compound; space group; system; functional; volume per atom [Å³ per atom]; observed
CdCl2-type NiCl2; -; ε_biax = +2% in the (0001) plane; rev-vdW-DF2; 20; unstrained NiCl2 (R-3m): volume 20.31 Å³/atom (diffraction)
C2SiN4; Pm; -; SevenNet-l3i5+D3(BJ) (machine-learned potential); 7; -